First-principles data

r2SCAN predicts that orthorhombic ZrTi2MoZn2 in #65 has an a of 4.506 Å, a unit-cell parameter b of 13.38 Å, a lattice parameter c of 3.297 Å, a ρ of 6.911 g/cm3, a mean nearest-neighbor separation of 2.735 Å and a shortest Zr–neighbor distance in the first coordination shell of 2.792 Å. PBEsol predicts that orthorhombic MgSnS2 in #25 has an average volume per atom of 20.9 A^3/atom. LDA predicts that tetragonal K4Mg4As2BiSb in #107 (remark: doubtful: it includes the strain energy of another functional's geometry) has a ΔH_f of -0.63 eV per atom. MACE-MPA-0 (machine-learned potential) gives AgSbS2 in P4mm a lowest q = 0 optical phonon frequency ν_opt (minus sign if imaginary) of -28.29 1/cm. HSE06+D3 gives orthorhombic selenium trioxide in #63 an average volume per atom of 21.1 A^3/atom. As measured, SeO3 (P-421c) has a volume of 15.32 Å³/atom (diffraction). TM predicts that Ti3Ru4Ir2Al3 in P-3m1 has a calculated VBM–CBM gap of 0.00 eV. BEEF-vdW gives rhombohedral Y2ScNi9 in #166 (at 1.5 GPa) a total magnetic moment per atom of 0.04 μ_B/atom. revM06 gives CaSnZn2O4 in Pmm2 a calculated lowest direct bandgap of 4.467 eV. HSE06 predicts that tetragonal Ag8Pb in #139 has an average volume per atom of 18.9 A^3/atom. vdW-DF2 gives tetragonal ScNb4Fe5 in #123 (+1.2% uniaxial strain along [100]) an electronic DOS in a window of about ±0.2 eV centered on the Fermi energy of 0.861 states/eV per atom, a spin polarization near E_F of 59.65 % and a maximum local spin moment of 1.090 μ_B. SCAN+rVV10 gives trigonal Mg2SiS4 in #164 (+1% uniaxial strain along [11-20]) an electron effective mass m* of 0.33 m_e. PBEsol predicts that Ti8N in P42/mnm has a ρ of 4.792 g/cm3, a mean nearest-neighbor separation of 2.363 Å, an a of 9.579 Å, a lattice parameter c of 2.998 Å and an average Ti-site bond length (first coordination sphere) of 2.685 Å. HSE06 gives orthorhombic ordered Ba0.25Ca0.75Se in #65 a calculated VBM–CBM gap of 2.87 eV. HSE06 predicts that Ca2Rh in I4/mmm (remark: doubtful) has a mean Fermi velocity ⟨v_F⟩ of 8.410 10⁵ m/s. PBEsol gives orthorhombic Hf4Mn in #72 (+0.5% biaxial strain in the (001) plane) an a of 5.809 Å, a unit-cell parameter b of 12.70 Å, a lattice parameter c of 5.305 Å, a ρ of 13.04 g/cm3, a mean nearest-neighbor separation of 2.642 Å and a shortest Hf–neighbor distance in the first coordination shell of 2.563 Å. HSE06 gives chalcopyrite CdSiAs2 in I-42d (-1.5% biaxial strain in the (100) plane) a lattice parameter c of 10.78 Å, a ρ of 5.117 g/cm3, a mean nearest-neighbor separation of 2.421 Å, a shortest Si–neighbor distance in the first coordination shell of 2.347 Å, a maximum first-shell Si–neighbour separation r_max of 2.354 Å and a strain along the (100) plane normal of 1.463 %. In the lab, unstrained CdSiAs2 (I-42d) shows a = 5.885, c = 10.881 Å (experimental value quoted from earlier work). In the lab, unstrained CdSiAs2 (chalcopyrite, I-42d) shows a density of 5.12 g/cm³ (from lattice constants).